Experiment gives unstrained Cd1 Li2 S4 Sn1 (Pmn21) a volume of 22.48 Å³/atom (296 K, diffraction).
Task: estimate the r²SCAN result for Cd1 Li2 S4 Sn1 in No. 121 (+1.5% (001) biaxial strain).
Answer: volume per atom 22.9 Å³/atom

Q: What does r²SCAN+D3(BJ) give for Ti2V3C4 in C2/m (at 4 GPa)?
A: The volume per atom is 10.0 Å³/atom.

Experiment gives Ba3V2O8 (R-3m) at ambient pressure a volume of 15.88 Å³/atom (diffraction).
Q: What does r²SCAN give for palmierite-type Ba3V2O8 (at 8 gigapascals)?
A: The volume per atom is 14.6 Å³/atom.

In the lab, Na3Sb (P63/mmc) at ambient pressure shows a volume of 29.48 Å³/atom (diffraction).
Task: estimate the r²SCAN result for hexagonal Na3Sb (at 4 gigapascals).
Answer: volume per atom 25.3 Å³/atom

Task: estimate the HSE result for Bi2 Ni1 in No. 12.
Answer: volume per atom 23.5 Å³/atom

Task: estimate the GGA-PBEsol result for stannite BeCu2SnS4.
Answer: volume per atom 17.9 Å³/atom

Q: What does r²SCAN give for Ba2Ir2AgRhB4 in C222?
A: The volume per atom is 17.9 Å³/atom.

Task: estimate the PET-OMat-S (machine-learned potential) result for Si2 Ti1 W1 in No. 11.
Answer: volume per atom 14.5 Å³/atom

Q: What does SOGGA give for Pb2SeTe in P4/nmm (+0.8% biaxial strain in the (001) plane)?
A: The volume per atom is 31.0 Å³/atom.

Task: estimate the PET-OMAD-S (machine-learned potential) result for Mo1 Si1 Zr1 in No. 62.
Answer: volume per atom 16.5 Å³/atom

Q: What does r²SCAN give for Ti4Zn in I4/mmm (+2.4% biaxial strain in the (100) plane)?
A: The volume per atom is 17.0 Å³/atom.

Task: estimate the GGA-PBEsol result for Co1 Pd3 in No. 139.
Answer: volume per atom 13.7 Å³/atom

Task: estimate the SG4 result for C1 Cd1 Ta2 in No. 194.
Answer: volume per atom 15.2 Å³/atom

Task: estimate the r²SCAN result for Li2BaCaSb2 in P-3m1.
Answer: volume per atom 28.0 Å³/atom

Q: What does PET-OMat-S (machine-learned potential) give for PtCoO2 delafossite (+3% (10-10) biaxial strain)?
A: The volume per atom is 10.9 Å³/atom.

Q: What does DFT-LDA give for C1 La3 Sb1 in No. 221?
A: The volume per atom is 26.7 Å³/atom.

Q: What does r²SCAN+D3(BJ) give for zinc-blende BeS (+2% (111) biaxial strain)?
A: The volume per atom is 14.8 Å³/atom.

Q: What does r²SCAN give for Al6 Co4 Nb1 Ta1 in No. 139 (+0.5% (100) biaxial strain)?
A: The volume per atom is 13.1 Å³/atom.

Task: estimate the DFT-LDA result for Cd1 Mg1 Se2 in No. 115 (-3.6% (001) biaxial strain).
Answer: volume per atom 26.2 Å³/atom

Task: estimate the r²SCAN result for Cd1 Hg2 Te4 Zn1 in No. 8.
Answer: volume per atom 33.6 Å³/atom

Q: What does DFT-LDA give for As1 Bi1 K4 Na2 in No. 187?
A: The volume per atom is 33.0 Å³/atom.

Task: estimate the HSE result for Al1 Pt1 Zr1 in No. 194.
Answer: volume per atom 17.1 Å³/atom

Measurements on unstrained VIr (Cmmm) find a volume of 13.67 Å³/atom (diffraction).
Q: What does SG4 give for alpha-VIr (uniaxially strained by +1.2% along [010])?
A: The volume per atom is 13.4 Å³/atom.

Q: What does DFT-LDA give for Al3 Cu2 Pt1 Zr3 in No. 189?
A: The volume per atom is 16.2 Å³/atom.

Task: estimate the HSE result for TiCoPdGa in I-4m2 (at 4 GPa).
Answer: volume per atom 13.1 Å³/atom

Q: What does r²SCAN+SOC give for Ga3 Mo1 Zn3 in No. 166?
A: The volume per atom is 15.9 Å³/atom.

Task: estimate the PET-OMat-S (machine-learned potential) result for Mo3 Ti1 in No. 71.
Answer: volume per atom 15.8 Å³/atom

Q: What does PET-MAD-S 1.6 (machine-learned potential) give for Ag1 Ca1 Cu1 Si2 in No. 119?
A: The volume per atom is 17.6 Å³/atom.

Q: What does MACE-MPA-0 (machine-learned potential) give for C2 Rh1 Y1 in No. 38?
A: The volume per atom is 13.7 Å³/atom.

Q: What does r²SCAN give for Al4NP2Sb in P-4m2?
A: The volume per atom is 19.1 Å³/atom.

Q: What does GGA-PBEsol give for Ti2HgIBr3 in Cm?
A: The volume per atom is 28.4 Å³/atom.

In experiments on unstrained CeO2 (Fm-3m), the volume is 13.19 Å³/atom (295 K, diffraction).
Task: estimate the optPBE-vdW result for fluorite CeO2 (+1% (111) biaxial strain).
Answer: volume per atom 13.9 Å³/atom